DFT results

Sc3Th in Pm-3m
functional: DFT (LDA)
frequency of the highest optical mode at Γ in the computed cell: 190.0 cm-1

beta-FeB in Pnma, (001) surface, 6.0 Å film
functional: DFT (PBEsol)
remark: doubtful: it includes the strain energy of another functional's geometry
surface energy: 3.60 J m⁻²

CoMoTa2(110) slab in Fm-3m, 6.6 Å thin film
functional: DFT (PBE)
WF: 4.30 eV

Se2Si in I-42d
functional: PBEsol+D3(BJ)
remark: doubtful: it relaxed to a cell whose proportions differ from the given one's by over 8%
volume: 23.9 Å³ per atom
measured: Se2Si (Ibam): volume = 28.25 Å³/atom (diffraction)